First-principles data

yttrium copper sulfide (YCu₃S₃) (R3̄) | HSE06 hybrid DFT | calculated bandgap energy: 2.36 eV [lab value: YCu3S3 (trigonal, P-3): band gap = 1.78 eV (conductivity)]
cobalt manganese molybdenum oxide (Co₂MnMoO₆) (R3) | r²SCAN+U | mean atomic volume: 10.8 Å^3/atom
rubidium copper zinc sulfide (RbCuZnS₂) (I4̄m2) | r²SCAN+rVV10 | total magnetic moment per atom: 0.00 μB/atom
Zn₂SiS₄ (I4̄2m) | the RPA on formation and cohesion (on PBEsol's orbitals) | ΔEf^RPA: -0.90 eV/atom | atomisation energy per atom within the random phase approximation (RPA): 3.36 eV/atom
FeRh2O6 (P42/mnm) | r²SCAN+U | largest local moment: 3.87 μ_B | μ_0M_s: 0.00 T | unsigned degree of spin polarisation at EF: 0.0 % | min(E_non-FM) − EFM: -22 meV per magnetic atom
RbPdCrF6 (F-43m) | PBE+U, of the electrons alone | refraction index: 1.774 | optical birefringence: 0.000
TiVO2 (R-3m), no spin | DFT (PBE) | density: 5.74 g/cm^3 | cohesion energy: 6.08 eV/atom | density of states at the Fermi energy: 1.11 per eV per atom
magnesium tellurite (MgTeO₃) (R3̄) | r²SCAN+rVV10 | total magnetic moment per atom: 0.00 μB/atom
NbTeICl₂ (P1̄) | r²SCAN+D4 | mean atomic volume: 31.0 Å^3/atom
potassium sodium aluminum arsenide (K₂NaAlAs₂) (Ibam) | r2SCAN meta-GGA | total magnetic moment per atom: 0.00 μB/atom
Mn2NiBe (P4mm) | r²SCAN+rVV10 | density: 6.61 g/cm^3 | decomposition energy ΔEd (compound minus competing phases): 52 meV per atom | cohesion energy: 4.12 eV/atom | density of states at the Fermi energy: 0.49 per eV per atom
Pb(OH)4 (Fdd2) | r²SCAN+rVV10 | E_f: -1.02 eV/atom
SrGeN₂ (P2₁/c) | r2SCAN meta-GGA | mean atomic volume: 15.2 Å^3/atom
Rb2Li5B7O14 (Ama2) | DD-r²SCANH with spin-orbit coupling | difference between the lowest direct and fundamental band gaps (E_dir − Eg) in DD-r2SCANH: 0.26 eV
Lu₂BiO₄Br (P4mm) | r²SCANh | calculated bandgap energy: 2.81 eV
rubidium silver tantalum sulfide (Rb₂AgTaS₄) (Fddd) | r²SCANh | mean atomic volume: 30.3 Å^3/atom [lab value: volume = 29.64 Å³/atom (diffraction)]
BiCuTeBr₂ (P3̄m1) | HSEsol | total magnetic moment per atom: 0.00 μB/atom
K₇NaBaCu intermetallic (P3̄m1) | r2SCAN meta-GGA | mean atomic volume: 63.0 Å^3/atom
HoAu₃ intermetallic (Pmma) | DFT (PBE) | density: 15.68 g/cm^3 | decomposition energy ΔEd (compound minus competing phases): 25 meV per atom | density of states at the Fermi energy: 0.38 per eV per atom
Cs2InSbCl6 (Fm-3m) | HSE06 hybrid DFT | calculated min. direct gap: 0.74 eV
cesium copper chloride (CsCuCl₂) (R3̄m) | r²SCAN+rVV10 | E_f: -1.44 eV/atom
PdSeS (P212121) | r²SCAN+rVV10 | mean atomic volume: 20.5 Å^3/atom
cesium copper mercury sulfide (CsCuHgS₂) (Cm) | r2SCAN meta-GGA | calculated bandgap energy: 0.69 eV
sodium bismuth technetium oxide (NaBiTc₂O₆) (R3) | r²SCAN+rVV10 | calculated bandgap energy: 1.05 eV
Lu₂HfO₄F₂ (P3̄m1) | HSE06 hybrid DFT | calculated bandgap energy: 6.40 eV
Rb₂TeSe₄ (C2/m), gap: G0W0, wavelength: 589, thickness: 500 | G₀W₀@r²SCAN | calculated G0W0 band gap to which the spectrum is shifted: 1.98 eV
UOs (Pmma) | r2SCAN meta-GGA | E_f: -0.17 eV/atom
Pr2O3 (R-3c) | r2SCAN meta-GGA | density: 6.38 g/cm^3 [lab value: Pr2O3 (phase not stated): density = 6.88 g/cm³]
Ta₂Mo₆Ir intermetallic (R3̄) | the learned potential PET-MAD, at its own relaxed structure and not DFT's | equilibrium volume predicted by a machine-learned interatomic potential: 15.99 Å^3/atom | E_f (MLIP energies, MLIP-relaxed geometries): -0.136 eV/atom | MLIP energy above competing phases (MLIP-relaxed structures): 75 meV per atom
cesium manganese antimonide (CsMn₂Sb₂) (I4/mmm) | DFT (PBE) | E_f: -0.10 eV/atom
Ga₂SeS₂ (Imm2) | HSE06 hybrid DFT | calculated bandgap energy: 1.68 eV
MoP₂O₇ (P2₁) | r2SCAN meta-GGA | total magnetic moment per atom: 0.20 μB/atom